BaHSeI [Cmc21]
functional: r2SCAN
volume: 35.9 Å³/atom

W7Cr6 [R-3m]
functional: MACE-MPA-0 (machine-learned potential)
volume: 14.0 Å³/atom

Ta₅Rh₄Pt [#123]
functional: PBEsol
volume: 15.5 Å³/atom

HfZr5Ga2O2 [Amm2]
functional: PBEsol
volume: 16.4 Å³/atom

ordered Ba₀.₅Sr₀.₅Mg₅Ni₂ [#12]
functional: r2SCAN
volume: 22.0 Å³/atom

AgCuAl₂S₄ [#121]
functional: r2SCAN
volume: 19.7 Å³/atom

Sn2Ge8S2Te7Se [Pm]
functional: PBEsol
volume: 25.2 Å³/atom

Ag2CdHg3Al2S8 [C2]
functional: PET-OMat-S (machine-learned potential)
volume: 24.4 Å³/atom

Cr2Pd3Pt3 [Fmmm]
functional: MACE-MPA-0 (machine-learned potential)
volume: 15.1 Å³/atom

tritin tetraoxide (Sn₃O₄) [#14]
functional: HSE06+D3
volume: 16.2 Å³/atom

YZnGa₃ [#107]
functional: r2SCAN+SOC
volume: 18.5 Å³/atom

Hf4GeC2Bi [P-6m2]
functional: PET-OMAD-S (machine-learned potential)
volume: 16.6 Å³/atom

CoNi₄ [#87]
functional: r2SCAN+rVV10
volume: 10.4 Å³/atom

Zr2TiPdTe8 [Pm]
functional: rVV10
volume: 29.7 Å³/atom

Hf3Ga3Al4Tl2 [F222]
functional: SevenNet-0 (machine-learned potential)
volume: 18.8 Å³/atom

FeZn2Al3Ga3 [P-62m]
functional: PBEsol
volume: 14.9 Å³/atom

Pb3Sn2Se5 [R-3m]
functional: r2SCAN
volume: 28.6 Å³/atom

Sn4Ge6SiC [Cm]
functional: PBEsol
volume: 23.8 Å³/atom

Ba3CaTe2Se2 [Cmmm]
functional: PBEsol
volume: 36.3 Å³/atom

WMoCr [#156]
functional: PET-OMat-S (machine-learned potential)
volume: 14.6 Å³/atom

tin(IV) oxide (SnO₂) [#137]
functional: PBEsol
volume: 11.4 Å³/atom
lab value: SnO2 (P42/mnm): volume = 11.91 Å³/atom (diffraction)

ScHfZr2Ti4 [Amm2]
functional: MACE-MPA-0 (machine-learned potential)
volume: 20.0 Å³/atom

ordered Na₀.₅Li₀.₅TaS₂ [#164]
functional: SevenNet-0 (machine-learned potential)
volume: 17.0 Å³/atom

Rh₂Cu₂Zn₃ [#166]
functional: r2SCAN+SOC
volume: 12.9 Å³/atom